First-principles data

## orthorhombic Bi2Se3 [Pnma]
r2SCAN meta-GGA results
r²SCAN bandgap excluding SOC: 1.29 eV
expt.: Bi2Se3 (rhombohedral tetradymite, R-3m): band gap 0.22 eV (10 K, luminescence)